Computed values

With HISS+SOC, we obtain for LiAgCdSiSe3Te (space group P1) a V/N of 26.0 A^3/atom. Calculations on SnHg₂Zn₂Te₅ (space group R3m, No. 160) with GGA-PBEsol (remark: without LO-TO splitting) yield an ω_max(Γ) of 175 cm^-1. With LDA+U, we obtain for ZrSn₂O₆ (space group P3̄1m, No. 162) an electron band mass of 0.37 m_0. Experiment gives MnGa4 (Im-3m) an ordered moment of 0.8 μB (for Mn, at 1.5 K, by neutron powder diffraction, on a polycrystal). Calculations on MnGa₄ (space group Im3̄m, No. 229) (under biaxial strain of +1% in the (111) plane) with rMS-RPBEl yield a mean density of states in a window of roughly ±0.4 eV centred on EF of 0.272 states/eV per atom and a largest atomic spin magnetic moment of 1.655 μ_B.